Computed values

Ga2YAl2N5 [Cm, no. 8]
functional: SevenNet-0 (machine-learned potential)
mean atomic volume: 10 Å³ per atom

ZnAl2SnO6 [P-3m1, no. 164], In_{Al}, 1/8 substitution
functional: DFT-PBEsol
unit-cell edge length a: 3.132 Å
average nearest-neighbor distance at the 4-coordinate dopant site: 2.054 Å
lattice volume change on a per-atom basis: 0.932 %

InAl2BP4 [P3m1]
functional: MS2
remark: doubtful: it includes the strain energy of another functional's geometry
formation enthalpy: -0.3 eV/atom

TaNb2WO8 [P-1, no. 2]
functional: DFT-PBE
remark: doubtful: it includes the strain energy of another functional's geometry
formation enthalpy: -2.3 eV/atom

Ta2AgAl5 [P4/mmm, no. 123], V_{Al}^{0} (next to 8 Al and 4 Ta), 32-atom host supercell
functional: DFT-PBE
DOS near E_F (about ±0.4 eV): 0.715 states/eV per atom

beta-silicon nitride [P63/m, no. 176], C_{N} (site 2 of 2), doped with 12.5% carbon
functional: revPBE+D3
theoretical widest DOS gap near the Fermi level E_F: 2.606 eV
theoretical HOMO-LUMO gap: 0.179 eV
experiment: undoped Si3N4 (amorphous): band gap 5.0 eV (stoichiometric)

SnSi7 [Pm, no. 6], V_{Si}^{0} (site 5 of 14), Sn-rich case, periodic cell with 32 atoms
functional: PET-OMat-S (machine-learned potential)
formation enthalpy: 1.8 eV

In4As3Sb [P3m1], (11-20) surface, 4.4 Å film
functional: PBE+D3(BJ)
theoretical direct band gap: 1.761 eV

InSbTe3, neutral Te vacancy (next to 2 In and 1 Sb) in a sheet, 20-atom cell, from the pure elements
functional: DFT-PBE
remark: doubtful: it includes the strain energy of another functional's geometry
formation enthalpy: 1.1 eV

MoSeTe [R3m, no. 160], nanosheet, 2-layer
functional: PBE+rVV10L
remark: doubtful
EA: 4.6 eV

Pt3SSe5 [R3, no. 146]
functional: PBE+D3(BJ)
remark: doubtful
DOS near E_F (about ±0.2 eV): 0.203 states/eV per atom

CsGaS2-mC16 [C2/c], (001) surface, 8.3 Å film
functional: DFT-HSE06
ionization potential: 5.9 eV

Sr2CN2Cl2 [C2/m, no. 12], (100) surface, 9.5 Å thick
functional: revPBE
EA: 0.4 eV

InVC2 [P63mc], (10-10) surface, 11.8 Å film
functional: DFT-PBEsol
average nearest-neighbor distance: 1.945 Å
vertical distance between the film's topmost and bottommost nuclei: 10.41 Å
min. internuclear distance: 1.808 Å

Co6Pd [C2/m], (100) surface, 8.4 Å film
functional: vdW-DF-C09
E_vac − E_F: 4.4 eV

AgCuS [Cmcm], (010) surface, 6.7 Å film
functional: DFT-r2SCAN
E_surf: 0.4 J/m²

TiNbSi4 [F222, no. 22]
functional: DFT-PBE
mean atomic volume: 15 Å³ per atom

L10 PtPd [P4/mmm, no. 123], V_{Pt}^{0}, -0.5% biaxial strain in the (001) plane, 32-atom supercell
functional: DFT-PBEsol
mean outward NN displacement Δr around the defect: -0.044 Å
max. displacement of host atoms: 0.062 Å

monoclinic zirconia, Ti_{Zr}, 1/8 substitution
functional: DFT-PBEsol
unit-cell edge length a: 5.092 Å
unit-cell edge length b: 5.170 Å
c-axis lattice parameter: 5.277 Å
average nearest-neighbor distance at the 7-coordinate dopant site: 2.087 Å
lattice volume change on a per-atom basis: -1.868 %

aluminum antimonide, (110)-oriented slab, ~8 Å thick, outermost Sb replaced by Bi
functional: DFT-PBEsol
DOS near E_F (about ±0.2 eV): 0.353 states/eV per atom

Hf2Zr2CN3 [R3m], Bi substituting for Zr (next to 3 C and 3 N), 1 in 8
functional: DFT-PBEsol
DOS near E_F (about ±0.4 eV): 0.275 states/eV per atom

NiAl5 [C2/m, no. 12]
functional: DFT (LDA)
theoretical band-gap energy: 0.0 eV

GaAl3O6 [R3, no. 146], Si_{Al} (site 3 of 3), doped with 16.7% silicon
functional: DFT-HSE06
remark: doubtful
cell spin magnetic moment: 0.987 μ_B
largest local magnetic moment (spin contribution): 0.438 μ_B

anatase titanium dioxide
functional: MACE-MPA-0 (machine-learned potential)
mean atomic volume: 12 Å³ per atom
experiment: volume 11.37 Å³/atom (298 K, diffraction)